| formula | symmetry | case | theory | result | experiment |
|---|---|---|---|---|---|
| Hf3GeO8 | C2/m, no. 12 | - | PBE0@PBE | computed electronic band gap 4.9 eV | - |
| SnPbGe2Bi4Te10 | P1, no. 1 | - | GLLB-SC | harmonic average of the effective mass of holes over crystal directions 0.227 m0 | - |
| NaSnSb(10-10) slab | P6_3mc, no. 186 | 3.7 Å film | rSCAN | electron affinity (EA) 4.1 eV | - |
| Al3AsSb2 | Cm, no. 8 | neutral vacancy on the Al sublattice (next to 1 As and 3 Sb), 30-atom cell, from the pure elements | MACE-MPA-0 (machine-learned potential) | formation energy E_f 1.8 eV | - |
| Se | Pm-3m, no. 221 | - | PBEsol+D3(BJ) | average volume per atom 21 A^3/atom | Se (P21/c): volume 29.81 Å³/atom (299 K, diffraction) |
| L11 CoPt | R-3m | - | DFT (PBEsol) | unit-cell parameter a 2.664 Å; lattice parameter c 12.74 Å; ρ_calc 16.16 g cm⁻³; mean NN distance 2.622 Å; shortest interatomic distance d_min 2.622 Å | CoPt (P4/mmm): density 15.5 g/cm³ (equiatomic permanent-magnet alloy) |
| ordered Hf0.25Zr0.75O2 | Pmm2, no. 25 | N-for-O substitution (site 5 of 6), 1 in 16 | DFT (PBEsol) | net spin magnetisation per cell 1 μ_B | - |
| PbCd4S5 | C2/m | - | DFT (r2SCAN) | average volume per atom 21 A^3/atom | - |
| ordered GaP0.5As0.5(11-20) slab | P3m1, no. 156 | 7.8 Å film | LDA+SOC | computed minimum vertical band gap 1.673 eV | GaP0.5As0.5 (alloy, F-43m): smallest direct gap 2.04 eV (polycrystal, 1e+17 carriers per cm³, 300 K, electroreflectance) |
| TiSi(010) slab | Cmmm, no. 65 | 10.3 Å film | DFT (PBEsol) | E_vac − EF 3.7 eV | - |
| KO3Br | - | thin (11-20)-oriented layer, about 12 Å thick | DFT (r2SCAN) | electron affinity (EA) 2.2 eV | - |
| MgCdZnO3(010) slab | Cm, no. 8 | 8.3 Å film | r2SCAN+D3(BJ) | electron affinity (EA) 4.1 eV | - |